Computed values

Ni2NCl (space group P-4m2, No. 115) was studied in PBEsol, where its energy of formation equals 0.06 eV/atom.
MgCdGe2O6 (space group R3, No. 146) was studied in MACE-MPA-0 (machine-learned potential), where its energy of formation equals -1.92 eV/atom.
Within PET-OMat-S (machine-learned potential), TiIrSi4 (space group R-3m, No. 166) is found to have an energy of formation of -0.38 eV/atom.
Within PBE, Mn2SO4 (space group P2/c, No. 13) is found to have an energy of formation of -0.84 eV/atom.
Ca2FeNbO6 (space group P4/mmm) was studied in r²SCAN (remark: doubtful: it includes the strain energy of another functional's geometry), where its energy of formation equals -2.76 eV/atom.
Within RPBE, Zr3SiO8 (space group Immm, No. 71) (remark: doubtful: it includes the strain energy of another functional's geometry) is found to have an energy of formation of -2.87 eV/atom.
Within LDA, Sr2HfRuO6 (space group I4/m, No. 87) (remark: doubtful: it includes the strain energy of another functional's geometry) is found to have an energy of formation of -3.00 eV/atom.
Within PET-OMAD-S (machine-learned potential), a 2D sheet of GeSnSe4 is found to have an energy of formation of -0.23 eV/atom.
Within AM05, CaPbP (space group P-6m2, No. 187) is found to have an energy of formation of -0.32 eV/atom.
Mn3Pd3AsP2 (space group P-62m, No. 189) was studied in PET-OMat-S (machine-learned potential), where its energy of formation equals -0.34 eV/atom.
TaMoN2Cl2 (space group P-6m2, No. 187) was studied in PET-OMAD-S (machine-learned potential) (remark: doubtful: it includes the strain energy of another functional's geometry), where its energy of formation equals -0.35 eV/atom.
HfW2MoO8 (space group P2/m, No. 10) was studied in PBE (remark: doubtful: it includes the strain energy of another functional's geometry), where its energy of formation equals -2.14 eV/atom.
Ta3SnSe6 (space group P63/mcm) was studied in PBEsol, where its energy of formation equals -0.79 eV/atom.
Within PBE, NaLaZr2O6 (space group I-42m) is found to have an energy of formation of -3.16 eV/atom.
Within LDA, TaNbVN3 (space group P3m1) is found to have an energy of formation of -1.52 eV/atom.
Within PBE, Sr2AlNbO6 (space group P4/mmm, No. 123) is found to have an energy of formation of -2.97 eV/atom.
Mo3SnTe8 (space group Pmm2, No. 25) was studied in PET-MAD-S 1.6 (machine-learned potential) (remark: doubtful: it includes the strain energy of another functional's geometry), where its energy of formation equals -0.13 eV/atom.
LaTiBiO6 (space group P312, No. 149) was studied in r²SCAN (remark: doubtful: it includes the strain energy of another functional's geometry), where its energy of formation equals -2.57 eV/atom.
Within PET-OMat-S (machine-learned potential), Al3As2Sb (space group Imm2, No. 44) is found to have an energy of formation of -0.35 eV/atom.
VS2 (space group P-3m1, No. 164) was studied in r2SCAN+rVV10 (remark: doubtful: it includes the strain energy of another functional's geometry), where its energy of formation equals -1.05 eV/atom.
cubic Na3Bi was studied in PBE+D3(BJ), where its energy of formation equals -0.38 eV/atom. When Na3Bi (P63/mmc) is measured, the formation enthalpy is -180 kJ/mol (powder, experimental enthalpy quoted from thermochemical tables).
Pb2SeTe (space group R3m, No. 160) was studied in r2SCAN+rVV10, where its energy of formation equals -0.34 eV/atom.
Within SevenNet-0 (machine-learned potential), PbSnHfRuO6 (space group F-43m, No. 216) is found to have an energy of formation of -1.70 eV/atom.
InScS3 (space group P63/mmc, No. 194) was studied in SevenNet-0 (machine-learned potential), where its energy of formation equals -1.11 eV/atom.
OsRuAs4 (space group P2/m, No. 10) was studied in PET-MAD-S 1.6 (machine-learned potential), where its energy of formation equals -0.36 eV/atom.
SnSSe (space group P-3m1, No. 164) was studied in MACE-MPA-0 (machine-learned potential) (remark: doubtful: it includes the strain energy of another functional's geometry), where its energy of formation equals -0.09 eV/atom.
Within PBEsol, GeZrSi2O8 (space group I-4m2, No. 119) is found to have an energy of formation of -2.57 eV/atom.
AsBiO4 (space group Cmcm, No. 63) was studied in r2SCAN+rVV10 (remark: doubtful: it includes the strain energy of another functional's geometry), where its energy of formation equals -1.41 eV/atom. As measured, AsBiO4 (phase not stated) has a formation enthalpy of -795.21 kJ/mol (298.15 K).
Within PET-MAD-S 1.6 (machine-learned potential), Ti4AlC2Bi (space group P-6m2, No. 187) is found to have an energy of formation of -0.71 eV/atom.
Within PBEsol, SnSi3C2Ge2 (space group Cmm2) (remark: doubtful: it includes the strain energy of another functional's geometry) is found to have an energy of formation of 0.34 eV/atom.
PtPdNi2Si4 (space group Pm, No. 6) was studied in PBE (remark: doubtful: it includes the strain energy of another functional's geometry), where its energy of formation equals -0.51 eV/atom.
Within r²SCAN, Cu2NiTe3 (space group P-6m2) (remark: doubtful: it includes the strain energy of another functional's geometry) is found to have an energy of formation of 0.00 eV/atom.